Calculated properties

ZnGeO3 ilmenite, -2% uniaxial strain along [1-100] | PBE | volume: 10 Å³ per atom
PdRuSi2 [P21/m, no. 11], +1% biaxial strain in the (001) plane | PBE | volume: 14 Å³ per atom
InB3N4 [P-6m2, no. 187] | PBE | volume: 11 Å³ per atom
Ca2AuScO4 [P4/mmm] | PBE | volume: 14 Å³ per atom
ordered Nb0.25Ta0.75Si [Pmm2, no. 25] | LDA | volume: 15 Å³ per atom
body-centered tetragonal ZnO | r2SCAN | volume: 12 Å³ per atom [observed: ZnO (P63mc): volume = 11.90 Å³/atom (298 K, diffraction)]
TiTe [Fm-3m, no. 225] | PBEsol (remark: not the ground state; doubtful) | volume: 22 Å³ per atom [observed: TiTe (P63/mmc): volume = 20.34 Å³/atom (diffraction)]
ZnTiO3 [Pm-3m, no. 221], at 8 GPa | PET-OMAD-S (machine-learned potential) | volume: 11 Å³ per atom
ordered Cd0.25Zn0.75S0.75Se0.25 [Cm, no. 8], +0.8% biaxial strain in the (001) plane | LDA | volume: 21 Å³ per atom
B2 CoHf | PW91 | volume: 16 Å³ per atom [observed: volume = 15.84 Å³/atom (diffraction)]
ordered Sc0.5In0.5N [P4/mmm, no. 123] | r2SCAN | volume: 12 Å³ per atom
Cr2O3 [R-3c, no. 167], at 10 GPa | PET-OMat-S (machine-learned potential) | volume: 10 Å³ per atom [observed: Cr2O3 (R-3c) at ambient pressure: volume = 9.66 Å³/atom (diffraction)]